Calculated properties

Calculations on the beryllium aluminum tin phosphide BeAlSnP3 (Imm2) with r²SCAN yield a volumetric mass density of 3.37 g/cm³, an energy relative to competing phases of 63 meV atom⁻¹ and an E_coh per atom of 3.85 eV/atom. Calculations on YB2C4 (Cmmm) (spin-orbit: if heavy) with phonons alone in r2SCAN, at 300 K yield an electron-phonon resistivity ρe-ph at T = 300 K of 13.22 μΩ·cm and a r2SCAN electron mean free path at 300 K, including any spin-orbit correction of 16.2 nm. With r2SCAN+rVV10, we obtain for Si2OS3 (P-31m) a B0 of 25 GPa. With r²SCAN, we obtain for the (100) facet of tungsten oxide WO3 (C2) a specific surface energy of 0.5 J m⁻². Calculations on ordered Ga0.5Al0.5Sb (R3m) with HSE06+D3 yield a total magnetic moment per atom of 0.0 μB/atom. With r²SCAN, we obtain for zinc-blende ZnO an average volume per atom of 12 Å^3/atom. Measurements on ZnO (P63mc) find a volume of 11.90 Å³/atom (293 K, diffraction). Calculations on Rb2WO3(TeO3) (P213) with HSE yield a computed direct gap Eg^dir of 4.94 eV, a computed band gap including spin-orbit coupling of 4.52 eV, a volumetric mass density of 5.68 g/cm³ and an energy relative to competing phases of 60 meV atom⁻¹. Calculations on Ga8Ge2As8H9Cl8F (P3m1) with r2SCAN+rVV10 yield a formation enthalpy of -0.6 eV/atom. With r2SCAN+D4, we obtain for cinnabar-type HgSe a B0 of 20 GPa. Experiment gives HgSe (F-43m) a bulk modulus of 53.8 GPa. Calculations on Zr8C2N3 (C2/m) with r²SCAN yield a shear elastic modulus of 96 GPa and an elastic modulus of 245 GPa. With r2SCAN+rVV10, we obtain for the aluminum arsenide AlAs (Pbam) a shear elastic modulus of 38 GPa and an elastic modulus of 97 GPa. As measured, AlAs (F-43m) has a shear modulus of 42.4 GPa and a Young's modulus of 116 GPa. Calculations on intermetallic Rh5AgIn4 (P4/m) with r²SCAN yield an average volume per atom of 16 Å^3/atom. With r²SCAN, we obtain for the (10-10) surface of SrClF3 (P-6m2) a specific surface energy of 0.3 J m⁻². Calculations on the yttrium iridium hydride YIrH6 (F-43m) with r²SCAN yield a B0 of 66 GPa. Calculations on Li3La6ZnIn3Se16 (R3c) with r2SCANh yield an average volume per atom of 26 Å^3/atom. With r²SCAN, we obtain for the (110) facet of samarium actinium beryllium oxide SmAc3Be4O10 (P1) a specific surface energy of 1.1 J m⁻².